First-principles data

vdW-DF-cx predicts that tetragonal Al₄CuRu [I422, tetragonal] (remark: doubtful: it includes the strain energy of another functional's geometry) has a formation energy of -0.30 eV/atom.
GGA-PBEsol gives Al3InP4 [P-43m] a lattice constant a of 5.567 Å.
SevenNet-l3i5 (machine-learned potential) gives orthorhombic ordered In₀.₆Ga₀.₄As [Imm2, orthorhombic] a volume of 27.2 Å³/atom.
RPBE gives the (001) surface of CoCu5 [P2/m] (6.2 Å film) a net magnetic moment of 0.25 μB/atom.
PET-OMat-S (machine-learned potential) predicts that the (11-20) surface of MgZnO2 [P-6m2] (3.5 Å film) has a surface energy of 0.99 J/m2.
GGA-PBE predicts that hexagonal C₂PbSi [P6₃mc, hexagonal] has a lattice constant a of 3.408 Å, a lattice constant c of 11.41 Å, a density of 7.503 g/cm³, a mean distance to the nearest neighbour of 1.987 Å and a shortest distance between two atoms of 1.855 Å.
TPSS predicts that neutral C_N (next to 5 Ta) in orthorhombic C₃N₃NbTa₅ [Imm2, orthorhombic] (36-atom supercell) has a density of states within about 0.4 eV of the Fermi level of 0.341 states/eV per atom.
r²SCAN predicts that neutral V_C (next to 3 Hf and 3 W) in rhombohedral C₃Hf₂W₂ [R-3m, rhombohedral] (28-atom supercell, elemental reference states) (remark: doubtful: it includes the strain energy of another functional's geometry) has a formation energy of 1.47 eV.
GGA-PBEsol predicts that a sheet of WSe2 has an electron affinity of 3.46 eV.
r²SCAN predicts that a (001) slab of BCr (roughly 7 Å in thickness, outermost Cr sites occupied by W) (remark: doubtful) has a density of states within about 0.2 eV of the Fermi level of 0.695 states/eV per atom.
GGA-PBEsol gives α-Fe(110) surface (10.0 Å slab) a density of states within about 0.2 eV of the Fermi level of 1.188 states/eV per atom, a spin polarisation near the Fermi level of 10.55 % and a largest spin moment on one atom of 2.589 μB.
LDA predicts that neutral V_Al (site 1 of 3) in rhombohedral Al₂O₃ [R-3, rhombohedral] (70-atom supercell) has a computed widest gap near the Fermi level of 5.541 eV and a computed gap between filled and empty levels of 0.000 eV. In experiments on undoped Al2O3 (R-3c), the band gap is 8.8 eV.
GGA-PBEsol predicts that rhombohedral CNNbTi(11-20) surface [R3m, rhombohedral] (4.6 Å slab) has a work function of 3.87 eV.
PET-OMAD-S+D3(BJ) (machine-learned potential) gives monoclinic MoS₂Te₂W [Cm, monoclinic] a lowest optical phonon at the zone centre (negative if imaginary) of 100.1 cm⁻¹.
GGA-PBEsol predicts that the (11-20) surface of AgBiS2 [R-3m] (4.0 Å film) has a surface energy of 0.33 J/m2.
GGA-PBE gives phenacite-type Ge₃N₄(0001) surface (7.8 Å slab) an electron affinity of 5.31 eV.
LDA predicts that SnSO4 [Pnma] (remark: doubtful: it includes the strain energy of another functional's geometry) has a formation energy of -1.69 eV/atom. Experimentally, it has a formation enthalpy of -887 kJ/mol (298.15 K).
vdW-DF2 predicts that rhombohedral CdMg₂O₆Zn₃ [R3, rhombohedral] has a formation energy of -2.14 eV/atom.
PET-OMat-S (machine-learned potential) predicts that monoclinic Nb₅V₂ [C2/m, monoclinic] has a bulk modulus of 169 GPa.
GGA-PBE gives the (100) surface of Ba3Al2Si2 [Immm] (10.6 Å film) a density of states within about 0.2 eV of the Fermi level of 0.857 states/eV per atom.
optB86b-vdW predicts that HfNbCrN3 [P3m1] has a density of states within about 0.4 eV of the Fermi level of 0.278 states/eV per atom.
LDA gives As_C in rhombohedral AlCOSc [R-3m, rhombohedral] (on 1 of 8 sublattice sites) a computed widest gap near the Fermi level of 0.224 eV and a computed gap between filled and empty levels of 0.000 eV.
GGA-PBEsol predicts that trigonal Al₃Pt₂(10-10) surface [P-3m1, trigonal] (11.0 Å slab) (remark: doubtful: it includes the strain energy of another functional's geometry) has a surface energy of 2.12 J/m2.
GGA-PBE predicts that cubic FeIn₂O₄ [Fd-3m, cubic] has a net magnetic moment of 0.59 μB/atom.